{"compound": "Mn₂FeGa", "space_group": "Cmcm", "method": "r2SCAN", "shear modulus of elasticity [GPa]": 60, "Young modulus [GPa]": 152}
{"compound": "Ti₂SnSe₆", "space_group": "P3̄1m", "method": "r²SCAN+rVV10", "shear modulus of elasticity [GPa]": 18, "Young modulus [GPa]": 46}
{"compound": "ruthenium trioxide", "space_group": "Pm3̄m", "method": "r2SCAN", "heat of formation [eV/atom]": -0.73}
{"compound": "LaYCrO₆", "space_group": "Cc", "method": "r2SCAN", "ρ [g/cc]": 5.25, "E_compound − E_competing phases [meV/atom]": 2, "cohesive energy per atom [eV/atom]": 6.20}
{"compound": "copper gallium oxide", "space_group": "P6̄m2", "observed": "CuGaO2 (R-3m): density 6.034 g/cm³ (X-ray)", "method": "r²SCAN+U", "ρ [g/cc]": 6.61, "DOS at the Fermi level [per eV per atom]": 0.115}
{"compound": "MoMnRh₆", "space_group": "P6̄m2", "system": "u: 5.0, j: 0.64, double counting: fixed, bands: r2scan, kelvin: 600", "method": "r²SCAN+DMFT at 600 K with U = 5 eV, J = 0.64 eV and a fixed double counting, paramagnetic", "energy gap from paramagnetic DMFT [eV]": 0.0, "maximum persistent local moment μ_loc (one Cartesian component, paramagnetic DMFT) [μB]": 2.51, "largest single-axis instantaneous local moment from dynamical mean-field theory [μB]": 3.05}
{"compound": "CdZn₂TeSe₂", "space_group": "Cc", "system": "(0 1 0)-oriented surface", "method": "r²SCAN+rVV10", "surface formation energy [J/m²]": 0.44}
{"compound": "lithium manganese(III) oxide", "space_group": "I4₁/a", "observed": "LiMnO2 (Pmmn): volume 9.23 Å³/atom (diffraction)", "method": "r²SCAN+U", "cell volume per atom [Å³ per atom]": 9.2}
{"compound": "wurtsalt ZnZrN₂", "space_group": "P3m1", "method": "AFQMC on cohesion (against r²SCAN)", "ΔE_coh (AFQMC − DFT) [eV/atom]": 0.13}
{"compound": "MgZnTc₂O₆", "space_group": "R3", "method": "r2SCAN", "heat of formation [eV/atom]": -1.90}
{"compound": "Re₂Co₂₁B₆", "space_group": "Fm3̄m", "method": "r2SCAN", "heat of formation [eV/atom]": -0.10}
{"compound": "NiSc2O5", "space_group": "C2/c", "method": "r²SCAN+U", "calculated band-gap energy [eV]": 0.78}